Computed values

1. cubic O<sub>2</sub>Ti in #225: GGA-PBE average volume per atom 9 A^3/atom; vs lab value: O2Ti (P42/mnm): volume 10.40 Å³/atom (diffraction)
2. AsCrSe<sub>4</sub>, free-standing 2D crystal, +1.5% in-plane biaxial strain: LDA E<sub>vac</sub> − E<sub>F</sub> 5.8 eV
3. indium gallium selenide (InGaSe<sub>2</sub>) in #164: PET-OMAD-S+D3(BJ) (machine-learned potential) (remark: without LO-TO splitting) highest Γ-point phonon frequency 270 cm-1
4. tungsten selenide (WSe<sub>3</sub>) in #129: rev-vdW-DF2 (remark: doubtful) density of electronic states g(E) within roughly 0.2 eV on either side of the Fermi level 0.243 states/eV per atom